Simulation summary

[PBEsol] As4 Ni2 Pd2 Ti1 Zr2 [Pm], -1.5% biaxial strain in the (001) plane: cell volume per atom = 15.9 Å^3/atom
[OFR2] beta-ZrSi [Cmcm]: density of states within about 0.2 eV of the Fermi energy = 0.273 states/eV per atom, mean Fermi speed = 4.790 10⁵ m/s
[r2SCAN] Al4 As1 Ga2 Sb5 [Cm]: volumetric mass density = 4.566 g/cm3, average nearest-neighbor distance = 2.599 Å, lattice parameter a = 14.27 Å, lattice parameter b = 4.311 Å, cell parameter along the c axis = 12.17 Å, cell angle beta (conventional cell) = 115.2 °
[PET-MAD-S 1.6 (machine-learned potential)] Cs2GeBr4 [I4/mmm]: formation energy per atom = -1.58 eV/atom
[r2SCAN] B3 Ru2 [P6_3/mmc], +2.25% shear strain between [11-20] and [0001]: calculated band gap Eg = 0.00 eV
[PBEsol] Cr1 Rh5 V2 [Imm2]: calculated band gap Eg = 0.00 eV
[r2SCAN] Au2 Cu3 Ga2 Ni1 [Amm2]: density of states within about 0.2 eV of the Fermi energy = 0.344 states/eV per atom, VRH shear modulus G = 30.83 GPa, VRH Young's modulus = 86.55 GPa, polycrystalline Poisson's ratio ν (Hill average) = 0.404, longitudinal sound velocity vl (polycrystalline) = 4.014 km/s, shear sound speed (polycrystalline) = 1.614 km/s
[r2SCAN] Cr2 V1 [P2_1/m]: reflectance at 589 nm = 61.10 %, n(589 nm) = 4.042, optical extinction coefficient at a wavelength of 589 nm = 4.018, n(193 nm) = 0.662, optical extinction coefficient at a wavelength of 193 nm = 2.530
[r2SCAN+D4] C6 F8 O4 [P-1], at 3 GPa: cell volume per atom = 10.1 Å^3/atom
[LDA] Co1 Ru4 Zr5 [P4/mmm], at 12 GPa (remark: doubtful): density of states within about 0.2 eV of the Fermi energy = 0.455 states/eV per atom
[vdW-DF3-opt1] ordered HgCuS1.5Te0.5 [Cm]: calculated band gap Eg = 0.00 eV
[LDA] ScRh4Ga3 [R-3m]: calculated band gap Eg = 0.00 eV
[PBEsol+DMFT] C4 Co1 N4 Se4 Zn1 [I-4]: calculated band gap Eg = 2.93 eV
[PBEsol] As1 Be1 Na1 [P4/nmm]: cell volume per atom = 17.1 Å^3/atom; vs observed: As1 Be1 Na1 (P63/mmc): volume = 18.85 Å³/atom (diffraction)
[SG4] Ti2Pd2GaSb [Ama2], at 2.5 GPa: calculated band gap Eg = 0.58 eV
[vdW-DF-C09] MgZn7O8 [Cm], +0.8% biaxial strain in the (100) plane: me* = 0.18 mₑ